Calculated properties

Calculations on FeSb3O6 (Cmc21, #36) with r2SCAN+U yield a net magnetic moment of 0.00 μB per atom. With r2SCAN meta-GGA, we obtain for ordered Cd0.5Zn0.5Sb (P212121, #19) a net magnetic moment of 0.00 μB per atom. Calculations on CNAS (Ca3Al3NbSi2O14) with r2SCAN meta-GGA yield a net magnetic moment of 0.00 μB per atom. With r2SCANh, we obtain for Y2ScN3 (P-3m1) a net magnetic moment of 0.00 μB per atom. With r2SCAN meta-GGA, we obtain for SrCaYRuO6 (P21, #4) a net magnetic moment of 0.00 μB per atom. Calculations on tetragonal strontium nickel tungstate with r2SCAN+U yield a net magnetic moment of 0.00 μB per atom. Calculations on CrTa3S6 (chromium tantalum sulfide) (P6322, #182) with r2SCAN meta-GGA yield a net magnetic moment of 0.30 μB per atom. Experimentally, it has a saturation moment per atom of 0.28 μB (magnetometry). With r2SCAN+rVV10, we obtain for BiF5 (I4/m) a net magnetic moment of 0.00 μB per atom.